Q: What does DFT-PBE give for AlZn2Mg6N in P4/mmm (remark: without LO-TO splitting)?
A: The highest phonon wavenumber at q = 0 (without LO–TO splitting) is 659 cm-1.

Task: estimate the DFT-PBEsol result for ordered GaAs0.875P0.125 in P3m1 ((0001) in-plane biaxial strain of -2.4%) (remark: without LO-TO splitting).
Answer: highest phonon wavenumber at q = 0 (without LO–TO splitting) 368 cm-1

Task: estimate the PET-OMat-S (machine-learned potential) result for alpha-CoSO4 (at a pressure of 3 GPa) (remark: without LO-TO splitting).
Answer: highest phonon wavenumber at q = 0 (without LO–TO splitting) 1166 cm-1

Q: What does MACE-MPA-0 (machine-learned potential) give for FeRuBi2O6 in R3 (remark: without LO-TO splitting)?
A: The highest phonon wavenumber at q = 0 (without LO–TO splitting) is 394 cm-1.

Q: What does MACE-MPA-0+D3(BJ) (machine-learned potential) give for 1T-SnSe2 (remark: without LO-TO splitting)?
A: The highest phonon wavenumber at q = 0 (without LO–TO splitting) is 212 cm-1.

Task: estimate the DFT-PBEsol result for Sn8Ge7C in F-43m (remark: without LO-TO splitting).
Answer: highest phonon wavenumber at q = 0 (without LO–TO splitting) 395 cm-1

Task: estimate the PET-OMat-S (machine-learned potential) result for WNi3O6 in R3 (remark: without LO-TO splitting).
Answer: highest phonon wavenumber at q = 0 (without LO–TO splitting) 765 cm-1

Task: estimate the DFT-PBE result for MgZnSe2 in P3m1 (+1.5% uniaxial strain along [11-20]) (remark: without LO-TO splitting).
Answer: highest phonon wavenumber at q = 0 (without LO–TO splitting) 281 cm-1

Task: estimate the MACE-MPA-0 (machine-learned potential) result for CaBa3N2O in P4/mmm (remark: without LO-TO splitting).
Answer: highest phonon wavenumber at q = 0 (without LO–TO splitting) 367 cm-1

Task: estimate the SevenNet-0+D3(BJ) (machine-learned potential) result for Ge3N4 in I-43d (remark: without LO-TO splitting).
Answer: highest phonon wavenumber at q = 0 (without LO–TO splitting) 787 cm-1
In the lab, Ge3N4 (Fd-3m) shows a highest zone-centre phonon of 854 cm⁻¹ (polycrystal, Raman).

Task: estimate the DFT-PBE result for CuLaNCl in R3m (at a pressure of 6 GPa) (remark: without LO-TO splitting).
Answer: highest phonon wavenumber at q = 0 (without LO–TO splitting) 678 cm-1

Q: What does DFT (LDA) give for ordered Sc0.5In0.5N in P4/mmm (-1% axial strain in the [110] direction) (remark: without LO-TO splitting)?
A: The highest phonon wavenumber at q = 0 (without LO–TO splitting) is 522 cm-1.